First-principles data

According to DFT (PBE), IrAl3 [Pm-3m] (remark: without LO-TO splitting) has a highest optical phonon frequency at Γ of 360 cm⁻¹.

According to SevenNet-l3i5+D3(BJ) (machine-learned potential), 3R-tungsten disulphide (+2% biaxial strain in (10-10), no Poisson relaxation) (remark: without LO-TO splitting) has a highest optical phonon frequency at Γ of 430 cm⁻¹. Experimentally, unstrained WS2 (P63/mmc) has a highest zone-centre phonon of 438.3 cm⁻¹ (powder, 300 K, infrared reflectance).